MnFe2O3 [P-4m2] by r2SCAN+U → formation enthalpy -1.55 eV per atom
Ca4LaSbTe4 [Cmcm] by DFT-HSE06 → calculated band gap Eg 0.95 eV
Ru2B [Pnnm] by DFT-PBE → K0 265 GPa
Ti4Be3Si3 [Amm2] by DFT-r2SCAN → cell volume per atom 13.2 Å³/atom
manganese chromite (MnCr2O4) [Fd-3m] by DFT-PBE → formation enthalpy -1.84 eV per atom
Rb2PbThF8 [Pm] by an optimally tuned hybrid (PBE-based) → tuned short-range Hartree–Fock exchange fraction 40.3 %, WF spread Ω for the orbital used to tune the hybrid 1.99 Å²
Co2IO6 [P42nm] by DFT-r2SCAN → formation enthalpy -0.77 eV per atom
CoFeS4 [P21/c] by DFT-r2SCAN → formation enthalpy -0.47 eV per atom
CeCoIn5 [P4/mmm] by DFT-PBE → largest local moment 0.74 Bohr magnetons, magnetization 0.06 T, magnitude of the spin polarization at the Fermi level 47 %, FM stabilisation energy against the most favourable competing order 8 meV per magnetic atom
thallium selenate (Tl2SeO4) [C2] by r2SCAN+rVV10 → K0 33 GPa
TiTaRu2 [Fm-3m] by DFT-PBE → formation enthalpy -0.54 eV per atom
Zr5Sn3 [P63/mcm] by DFT-PBE → formation enthalpy -0.57 eV per atom [lab value: formation enthalpy -570 kJ/mol]
CsY2F7 [Cmmm] by DFT-HSE06 → calculated band gap Eg 8.85 eV
potassium chromium disulfide (KCrS2) [R-3m] by r2SCAN+rVV10 (remark: the magnetic order is undecided) → net magnetization 0.75 Bohr magnetons per atom
HfZr2B6 [P6/mmm] by DFT-r2SCAN → G-modulus 242.5 GPa, tensile modulus 548 GPa
Ag2LaLuS4 [P21] by DFT-r2SCAN → formation enthalpy -1.53 eV per atom
CoMnS2 [Pna21], transition: Curie by r2SCAN linear response → linear-response Curie–Weiss temperature ΘCW -938 K, spin-wave bandwidth (linear response) 134 meV, spin wave stiffness coefficient calculated by the linear-response method 612 meV Å²
Ti2SiO6 [Fdd2] by r2SCAN+U → mass density 3.58 g/cm³, energy above the lowest-energy combination of other phases 139 meV/atom
RbY2F7 [Fd-3m] by DFT-PBE → calculated band gap Eg 6.87 eV
CoSi2O5 [Cccm] by r2SCAN+U → cell volume per atom 14.6 Å³/atom
Ni2Be12C3 [I4/mmm] by DFT-r2SCAN → G-modulus 173 GPa, tensile modulus 394 GPa
LiAl(SO4)2 [C2/m] by G0W0 from r2SCAN → calculated direct–fundamental quasiparticle gap difference (G₀W₀, electron–hole interaction neglected) 0.25 eV
Eu3Al2F12 [P-3] by DFT-PBE → mass density 4.75 g/cm³, energy above the lowest-energy combination of other phases 34 meV/atom, E_coh per atom 5.19 eV per atom
MnRuP [P-62m] by DFT-r2SCAN → mass density 7.75 g/cm³, E_coh per atom 4.97 eV per atom, Fermi-level density of states 0.27 per eV per atom
NiMnS2 [R-3m], double counting: following, kelvin: 600 by PBEsol+DMFT at 600 K, paramagnetic → gap in the paramagnetic DMFT spectral function 2.3 eV, largest long-lived local moment along one axis in paramagnetic DMFT 4.7 Bohr magnetons, largest instantaneous local magnetic moment along one axis from DMFT 4.75 Bohr magnetons
Cu2IrO3 [C2/m] by r2SCAN+rVV10 → formation enthalpy -0.65 eV per atom
Ba2Mn3As2Te2 [P-4m2] by DFT-r2SCAN → cell volume per atom 28.2 Å³/atom
TaNi2 [I4/mmm] by DFT-PBE → net magnetization 0.00 Bohr magnetons per atom
CuFeO(AsO4) [Pnnm] by DFT-r2SCAN → formation enthalpy -1.31 eV per atom
CdAsO2F [P1] by HSE06+D3 → calculated band gap Eg 3.64 eV
MgVICl3 [C2/m] by r2SCAN+U → net magnetization 0.00 Bohr magnetons per atom
ZrZn [Pm-3m] by DFT-PBE → formation enthalpy -0.29 eV per atom